First-principles data

| compound | symmetry | case | lab value | method | remark | result |
|---|---|---|---|---|---|---|
| InGa2P3 | I-4m2 | Pb substituting for In, 1 in 5 | - | r2SCAN+rVV10 | - | net spin moment of the cell 1 μB; largest spin moment on one atom 0.099 μB |
| cubic Laves phase ZrMo2 | - | W_Zr, 1 in 8 | - | PET-MAD-S 1.6 (machine-learned potential) | - | substitution energy 1.45 eV |
| ZnSiN2 | P3m1 | (11-20) surface, 4.6 Å film | - | PW91 | doubtful: it includes the strain energy of another functional's geometry | surface energy 1.38 J/m2 |
| hexagonal TiO2 (11-20) | P6222 | 6.7 Å film | TiO2 (anatase, I41/amd): ionisation energy 7.3 eV (valence band maximum relative to vacuum) | r2SCAN | - | ionization potential 7.16 eV |
| trigonal BeBr2 | P3121 | - | - | HSE06@PBE | - | theoretical widest gap near the Fermi level 6.267 eV; theoretical gap between filled and empty levels 6.267 eV |
| tetragonal Y2AlIn5 | I4/mmm | - | - | PBE | - | density 6.670 g/cm³; mean distance to the nearest neighbour 3.240 Å; lattice constant a 6.481 Å; lattice constant c 9.233 Å; mean distance from Al to its 12 nearest neighbours 3.248 Å; mean distance from In to its 12 nearest neighbours 3.248 Å |
| tetragonal TaSiAs (100) | P4/nmm | 5.2 Å film | - | LDA | doubtful: it includes the strain energy of another functional's geometry | surface energy 2.33 J/m2 |
| monoclinic YIn2Cu3O6 | C2/m | - | - | SevenNet-0+D3(BJ) (machine-learned potential) | - | volume 14.4 Å³/atom |
| monoclinic Ti2SiGe (010) | C2/m | 9.1 Å film | - | PBEsol | - | density of states within about 0.2 eV of the Fermi level 0.899 states/eV per atom |
| 2H-PbI2 | P-3m1 | sheet, 2 layers | - | PET-MAD-S 1.6+D3(BJ) (machine-learned potential) | - | cleavage energy 0.19 J/m2 |
| rhombohedral NaInS2 | R-3m | - | - | PBEsol | - | bulk modulus 51 GPa |
| gamma-TeO2 | P212121 | - | TeO2 (α, P41212): optical gap 3.75 eV | r2SCAN | - | theoretical band gap 3.25 eV |
| rhombohedral SnHfO3 | R-3 | sheet, 2 layers | - | r2SCAN+rVV10 | - | cleavage energy 0.25 J/m2 |
| tetragonal Hf2Ge | I4/mcm | under -2% of biaxial strain in the (001) plane | - | PBE | - | density of states within about 0.4 eV of the Fermi level 0.483 states/eV per atom |
| alpha-GaGeTe | - | sheet, 1 layer | - | MACE-MPA-0+D3(BJ) (machine-learned potential) | - | cleavage energy 0.25 J/m2 |
| As2Sb2Br3Cl3I6 | - | sheet | - | PBE0@PBE | doubtful | ionization potential 7.79 eV |
| In2Ga2AlSb5 | R3m | - | - | revTPSS | doubtful: it includes the strain energy of another functional's geometry | formation energy -0.05 eV/atom |
| monoclinic KFeS2 | C2/c | - | a = 7.084, b = 11.303, c = 5.394 Å (diffraction, on the paper's own axes) | PBE | - | lattice constant a 7.104 Å; lattice constant b 11.50 Å; lattice constant c 5.277 Å |
| Ta3B2 | - | (100) film, about 9 Å thick, with Nb for the outermost Ta | - | PBEsol | - | density of states within about 0.2 eV of the Fermi level 0.565 states/eV per atom |
| NiAs-type PtSb | P63/mmc | neutral H interstitial, 32-atom cell, Sb-rich | - | PBE | - | formation energy 1.06 eV |
| InSn3 | Fm-3m | - | - | LDA | doubtful | density of states within about 0.4 eV of the Fermi level 0.573 states/eV per atom |
| ScGe2SbTe5 | P3m1 | In substituting for Ge (site 1 of 2), 1 in 8 | - | SevenNet-0 (machine-learned potential) | doubtful: it includes the strain energy of another functional's geometry | substitution energy -0.29 eV |
| PtNiCu2 | Pmm2 | (110) surface, 4.2 Å film | - | EAM (force field) | doubtful | surface energy 2.09 J/m2 |
| 3R-MoSe2 | R3m | sheet, 2 layers | bulk MoSe2 (P63/mmc): smallest direct gap 1.54 eV (spectroscopic ellipsometry) | PBE+D3(BJ) | - | theoretical smallest direct gap 1.468 eV |
| TiGaCl6 | - | v_Ti^0 in a sheet, 32-atom cell, from the pure elements | - | MACE-MPA-0+D3(BJ) (machine-learned potential) | - | formation energy 3.24 eV |
| ε-TiO (10-10) | - | 15.6 Å film | - | LDA | - | mean distance to the nearest neighbour 1.986 Å; distance between the film's outermost nuclei 13.84 Å; shortest distance between two atoms 1.942 Å |
| tetragonal YScInN3 | I4mm | - | - | PBE | - | elastic Debye temperature 565.3 K |
| rhombohedral SnGe5N8 | R-3m | O_N (next to 4 Ge), 1 in 16 | - | PBEsol | - | lattice constant a 5.919 Å; lattice constant c 14.75 Å; mean distance from the doped site to its 4 nearest neighbours 2.115 Å; change in volume per atom 1.436 % |
| rhombohedral InAlO3 | R3m | - | - | PBE0+D3(BJ) | - | theoretical widest gap near the Fermi level 4.381 eV; theoretical gap between filled and empty levels 4.381 eV |
| monoclinic InGaN2 | Cm | Ge_Ga (site 2 of 3), 1 in 9 | - | PBE | doubtful: it includes the strain energy of another functional's geometry | substitution energy 1.18 eV |
| rock-salt NbC | Fm-3m | Hf substituting for Nb, 1 in 16 | - | r2SCAN | - | substitution energy -0.92 eV |
| NaBeAs | P63/mmc | (11-20) surface, 7.6 Å film | - | HSEsol | - | ionization potential 5.03 eV |